Crystal  Symmetry  Functional  Result  measured
tetragonal La₂NNiPt  P4/mmm  DFT (r2SCAN)  V/N 20 Å³ per atom  -
L12 Fe₃Ga  -  DFT (r2SCAN)  lattice constant a 3.641 Å; density 8.162 g/cm^3; mean NN distance 2.575 Å; distance from iron to the closest atom in its first coordination shell 2.575 Å; maximum distance from Fe to its first-shell neighbors 2.575 Å  a = 3.701 Å (diffraction)
trigonal S₇Sn₃TeV  P3m1  r²SCAN+D3(BJ)  net magnetization 0.1 μB/atom  -
rhombohedral ordered In₀.₆Al₀.₄P₀.₄Sb₀.₆  R3m  PET-OMAD-S (machine-learned potential)  bulk modulus 52 GPa  -